Computed values

compound & space group & system & expt. & method & remark & net magnetic moment [μB/atom] \\
\hline
MoRuIrO6 & P3m1 & -3.6% biaxial strain in the (0001) plane & - & DFT-HSE06 & doubtful: the cells may be in different spin or electronic states, so their differences needn't come from the stated change & 0.1 \\
MnFe$_{2}$Zn & P4/mmm, tetragonal & - & - & DFT-PBEsol & doubtful & 0.2 \\
BaLaNiAsO$_{6}$ & Cm, monoclinic & - & - & DFT-HSE06 & - & 0.2 \\
FePtPd$_{3}$Ir$_{3}$ & Pmm2, orthorhombic & - & - & DFT-PBEsol & - & 0.4 \\
Fe$_{7}$Al & Fm$\bar{3}$m, cubic & cell parameters taken from Ni$_{7}$Al & - & DFT-PBEsol & doubtful & 0.8 \\
Sc$_{3}$Cu$_{4}$ & I4/mmm, tetragonal & +0.8% biaxial strain parallel to (001) & - & DFT-PBEsol & - & 0.1 \\
FePS$_{4}$ & C2/m, monoclinic & cell parameters taken from FePSe$_{4}$ & - & r2SCAN-L & - & 0.2 \\
Co$_{5}$Al & P$\bar{6}$2m, hexagonal & - & - & DFT-r2SCAN & - & 1.4 \\
B2 CoFe & Pm-3m & +1.6% uniaxial strain along [001], other dimensions held & unstrained CoFe (CsCl type (B2), Pm-3m): saturation moment per atom 2.35 μB (atomically ordered) & DFT-r2SCAN & - & 2.4 \\
SrIrRhO$_{6}$ & P$\bar{3}$1m, trigonal & - & - & SOGGA & - & 0.1 \\
MnPtAu$_{2}$ & P4/mmm, tetragonal & - & - & HSE03 & not the ground state & 1.2 \\
CoCu & Pm$\bar{3}$m, cubic & - & - & revTPSS & - & 0.8 \\
CrPt2Cu & P4/mmm & - & - & DFT-PBEsol & - & 0.0 \\
MnIrCuZn & F$\bar{4}$3m, cubic & - & - & DFT-PBEsol & not the ground state & 0.9 \\
BaGdGe2 & Cmcm & - & - & DFT-HSE06 & - & 2.0 \\
CoPt3 & I4/mmm & - & Co0.25Pt0.75 (Pm-3m): saturation moment per atom 0.61 μB & DFT-HSE06 & - & 0.8 \\
BaCr$_{2}$O$_{5}$ & Pmmn, orthorhombic & under uniaxial strain of +1.5% in the [001] direction & - & HISS & - & 0.0 \\
VSn$_{2}$Se$_{6}$ & C2/m, monoclinic & under uniaxial strain of +1% in the [010] direction & - & vdW-DF-C09 & - & 0.1 \\
Hf$_{3}$CuCo$_{2}$ & P$\bar{3}$m1, trigonal & - & - & DFT-PBEsol & - & 0.1 \\
Fe$_{8}$Pt$_{6}$CoPd & P$\bar{1}$, triclinic & under 15 GPa pressure & - & DFT-r2SCAN & - & 1.8 \\
VFe$_{2}$Ni$_{5}$ & I4/mmm, tetragonal & - & - & DFT-PBEsol & doubtful & 0.8 \\
Mn3Co2Ni7 & Pmmm & at 4 GPa & - & DFT-PBEsol & - & 1.1 \\
Co$_{2}$Cu$_{4}$Al & R3m, rhombohedral & - & - & DFT-r2SCAN & - & 0.5 \\
MnO & Cm & at 4 GPa & - & DFT-HSE06 & - & 0.0 \\
Cs2CuNiCl6 & P-3m1 & - & - & DFT-PBEsol & doubtful: the cell isn't fully relaxed & 0.3 \\
MoAu$_{5}$ & P$\bar{6}$2m, hexagonal & - & - & DFT-PBEsol & - & 0.1 \\
CoNi2Ag3Pt6 & Pm & - & - & DFT-r2SCAN & - & 0.5 \\
CrFeIr2 & Pmmm & +3% biaxial strain in the (001) plane & - & PBEsol+SOC & doubtful & 0.5 \\
infinite-layer NdNiO$_{2}$ & - & - & - & HSEsol & doubtful & 0.5 \\
NiAgPt & Imma & at 4.5 GPa & - & DFT (LDA) & - & 0.2 \\
NiAg & Pmma, orthorhombic & antiferromagnetic order between adjacent (100) planes & - & DFT-PBEsol & doubtful & 0.1 \\
ScMnGe & I4/mmm, tetragonal & - & - & PBEsol+SOC & - & 0.9 \\